Simulation summary

r2SCAN gives triclinic Gd4PdO7 (space group P-1) an enthalpy of formation of -3.2 eV/atom.
r²SCAN+rVV10 gives monoclinic Mg2Ag5Zn5 (space group C2/m) a bulk modulus of 95 GPa.
r2SCAN predicts that triclinic Cu2ZnSnSe3S (space group P1) has an enthalpy of formation of -0.5 eV/atom.
r2SCAN gives Ag3Sn4Se8 (space group C2/m) an average volume per atom of 24 A^3/atom.
r2SCAN gives the (221) face of A15 V3Pd (space group Pm-3n) an E_surf of 2.6 J/m².
r2SCAN predicts that hexagonal Co3Ni (space group P63/mmc) has a D_calc of 9.22 g/cm³, a decomposition energy (negative if stable) of -9 meV/atom, a cohesive energy (E_coh) of 4.73 eV/atom and a Fermi-level density of states of 0.50 per eV per atom.
r2SCAN gives Mn2VSi (space group Fm-3m) an average volume per atom of 11 A^3/atom.
r²SCAN+rVV10 predicts that wurtzite MgTe has a calculated smallest direct band-gap energy Eg,dir of 3.16 eV. In experiments on MgTe (P63mc), the band gap is 3.49 eV (β, wurtzite, direct).
r2SCAN predicts that orthorhombic CaMgPd (space group Pnma) has an elongation of the equilibrium morphology of 1.03, an equilibrium morphology flatness of 1.026, an area fraction of the dominant facet family in the Wulff shape of 32 %, a weighted surface energy γ̄ (Wulff shape) of 0.85 J/m², a formation energy of a 5 nm nanoparticle of -0.456 eV/atom and a sphericity of the Wulff shape of 0.95.
r2SCAN gives tetragonal Cu8Ga (space group I4/mmm) a shear modulus μ of 53 GPa and a Young's modulus of 143 GPa.
r2SCAN gives Mn3Fe9Rh (space group P1) a bulk modulus of 133 GPa.
HSE06 predicts that n = 2 Ruddlesden–Popper Sr3Ti2O7 has a calculated bandgap of 3.4 eV. In the lab, Sr3Ti2O7 (I4/mmm) shows a band gap of 3.44 eV (powder, 295 K, diffuse reflectance).
r2SCAN gives Sr3PbCl8 (space group I4/mmm) a bulk modulus of 39 GPa.
r2SCAN gives hcp Mn (spin-unpolarized) a D_calc of 8.76 g/cm³, a cohesive energy (E_coh) of 2.69 eV/atom and a Fermi-level density of states of 1.205 per eV per atom. Measurements on Mn (I-43m) find a cohesive energy of 280.7 kJ/mol (enthalpy of atomisation). Measurements on Mn (cubic (complex), I-43m) find a density of 7.44 g/cm³ (295 K).
r2SCAN gives the (100) face of orthorhombic Y3Cu11 (space group Immm) an adsorption energy of intact CH4 (r²SCAN) of -0.24 eV.
r²SCAN+U predicts that LuFeO3 orthoferrite has an enthalpy of formation of -2.8 eV/atom.
HSE06 gives cubic Bi12SnO20 (space group I23) a magnetization M of 0.0 μ_B/atom.
r2SCAN predicts that cubic ScTi3N (space group Pm-3m) has a magnetization M of 0.0 μ_B/atom.
r2SCAN predicts that the (10-11) face of hexagonal Hf5Ga3 (space group P63/mcm) has an E_surf of 2.1 J/m².
B3LYP predicts that rhombohedral ScGa31O48 (space group R3) has an enthalpy of formation of -2.0 eV/atom.
r2SCAN gives In3GaO6 (space group Ia-3) a r2SCAN electronic dielectric constant of 4.29.
r²SCANh predicts that triclinic PtGe15Te8Se8 (space group P1) has an enthalpy of formation of -0.1 eV/atom.
r2SCAN predicts that the (10-11) face of trigonal NaBaYF6 (space group P3) has an E_surf of 0.4 J/m².
r2SCAN gives the (110) face of tetragonal Ag2ZnGeTe4 (space group I-42m) an E_surf of 0.3 J/m².
r²SCAN+rVV10 gives the (010) face of orthorhombic MnRhBi3 (space group Cmmm) a WF of 4.0 eV.
r2SCAN predicts that orthorhombic Ca3Pd4Si4 (space group Immm) has a shear modulus μ of 39 GPa and a Young's modulus of 103 GPa.
HSE06 predicts that monoclinic Zn24Ga23AlO24N24 (space group Cm) has a calculated band gap with SOC of 1.82 eV.
r2SCAN predicts that tetragonal La3V2N6 (space group I4/mmm) has a shear modulus μ of 87 GPa and a Young's modulus of 223 GPa.
an optimally tuned hybrid (PBE-based) predicts that CsCl-type TlI (space group Pm-3m) has a tuned percentage of short-range HF exchange of 35.2 % and a spread Ω of the Wannier function used in the optimal tuning of 4.25 Å².
r2SCAN predicts that rhombohedral GaAl53N54 (space group R3) has an enthalpy of formation of -1.6 eV/atom.
r2SCAN gives MgAuSb (space group F-43m) a formation energy of the most stable exchange antisite pair of 1.77 eV.
r2SCAN predicts that orthorhombic CdInSbTe (space group Pmn21) has an average volume per atom of 35 A^3/atom.